Simulation summary

Fe2CTe (#26) by DFT-PBEsol → lattice constant a 3.037 Å, lattice constant b 6.411 Å, lattice constant c 5.026 Å, density 8.530 g/cm³, mean distance to the nearest neighbour 2.029 Å
Ru2PbSrO6 (#51), Pmma order with 33% unlike pairs by DFT-PBE → net magnetic moment 0.4 μB/atom
4H-SiC (#186), +1.2% biaxial strain in the (0001) plane by DFT-r2SCAN → computed smallest direct gap 3.828 eV; vs lab value: unstrained SiC (3C, F-43m): smallest direct gap 6.0 eV (298 K)
CdSe (Fm-3m) by MACE-MPA-0 (machine-learned potential) → longitudinal speed of sound in a polycrystal 3.701 km/s, transverse speed of sound in a polycrystal 1.978 km/s, elastic Debye temperature 229.1 K; vs lab value: CdSe (P63mc): longitudinal speed of sound 3.57 km/s (single crystal, low temperature, resonant Brillouin scattering), Debye temperature 181 K; CdSe (hexagonal, class 6mm, P63mc): transverse speed of sound 1540 m/s, or 1.54 km/s (piezoelectrically stiffened shear mode v4D)
AgTaP2 (R-3m), at 10 GPa by DFT-PBEsol → change in volume -7.555 %
Al4InP2As3 (#160), +1% uniaxial strain along [0001] by PBE+D3(BJ) → hole mass (harmonic mean over directions) 0.272 m_e
Os2KS6 (#227), at 2 GPa by PET-OMat-S (machine-learned potential) → volume 24 Å³/atom
ZnMg7Se6Te2 (#38) by PET-OMat-S (machine-learned potential) → formation energy -1.1 eV/atom
NaMnO2 (P-1), at 4.5 GPa by DFT-PBE → density 4.281 g/cm³, mean distance to the nearest neighbour 2.020 Å, mean distance from the Na site to its 2 nearest neighbours 2.329 Å; vs lab value: NaMnO2 (β, Pmmn) at ambient pressure: density 4.2 g/cm³
ScNb3Al12 (P4mm) by DFT-PBE → volume 16 Å³/atom
ordered W0.375Mo0.625N (#12), +2% uniaxial strain along [001] by DFT-r2SCAN → longest distance from W to its first shell of neighbours 2.214 Å, mean transverse strain -0.467 %
NdOI (#129), at 4 GPa by PBE+D3(BJ) → largest spin moment on one atom 2.868 μB
manganochromite (Cr2MnO4) by revTPSS → computed band gap 1.3 eV; vs lab value: band gap 2.5 eV (single crystal, 10 K, optical conductivity onset from reflectivity)
TaScO4 (#115) by RPBE → hole mass (harmonic mean over directions) 1.450 m_e
ordered NbSe0.5S0.5 (#187) by DFT-PBEsol → formation energy -0.9 eV/atom
MoTiN2 (#174), +2% uniaxial strain along [11-20], other dimensions held by DFT (LDA) (remark: doubtful) → density of states within about 0.4 eV of the Fermi level 0.251 states/eV per atom